Calculated properties

Task: estimate the DFT-PBEsol result for MnGaP2O8 (space group C2) (on the lattice of AlGaP2O8).
Answer: net moment 0.3 μB/atom

Q: What does optB88-vdW+U give for the manganese telluride MnTe (space group Cmc2_1) (uniaxially strained by +1.6% along [100])?
A: The net moment is 0.0 μB/atom.

Q: What does DFT-r2SCAN give for intermetallic CrRh2Sn (space group I4/mmm) (uniaxially strained by -2% along [110])?
A: The net moment is 0.0 μB/atom.

Task: estimate the DFT-PBEsol result for the strontium palladium iron germanide SrPdFeGe2 (space group F222).
Answer: net moment 0.4 μB/atom

Task: estimate the DFT-HSE06 result for the molybdenum vanadium sulfide MoVS4 (space group P-6m2).
Answer: net moment 0.2 μB/atom

Q: What does DFT-r2SCAN give for intermetallic SrNiMn2 (space group R3m) (remark: not the ground state)?
A: The net moment is 2.2 μB/atom.

Q: What does DFT-PBEsol give for intermetallic Rh2CoNi (space group C2/m)?
A: The net moment is 0.8 μB/atom.

Task: estimate the PBEsol+SOC result for MoN2F4 (space group P-1) (at 4 GPa).
Answer: net moment 0.3 μB/atom

Q: What does DFT-PBEsol give for intermetallic RhPd (space group P-6m2) (constrained to the PtPd lattice)?
A: The net moment is 0.3 μB/atom.

Task: estimate the r2SCAN+rVV10 result for the calcium cobalt phosphide CaCo2P2 (space group I4/mmm).
Answer: net moment 0.3 μB/atom

Q: What does OFR2 give for intermetallic MnNi5 (space group Cmmm)?
A: The net moment is 1.1 μB/atom.

Q: What does HSE03 give for the calcium nickel oxide CaNi4O8 (space group R-3m)?
A: The net moment is 0.2 μB/atom.

Task: estimate the DFT-PBEsol result for intermetallic WCo3Cu2 (space group P4/mmm).
Answer: net moment 0.4 μB/atom

Q: What does r2SCAN+rVV10 give for the barium rhenium fluoride BaReF6 (space group R-3)?
A: The net moment is 0.4 μB/atom.

Task: estimate the DFT-PBEsol result for intermetallic CoCu5 (space group P4/mmm) (uniaxially strained by +0.75% along [001]).
Answer: net moment 0.3 μB/atom

Task: estimate the rVV10+U+SOC result for ilmenite-type TiNiO3 (-1.5% strain along the [0001] axis, no transverse cell relaxation) (remark: not the ground state).
Answer: net moment 0.4 μB/atom
In the lab, unstrained TiNiO3 (R-3) shows a saturation moment per atom of 0.446 μB (in a saturating field, 1.5 K, pulsed-field magnetisation).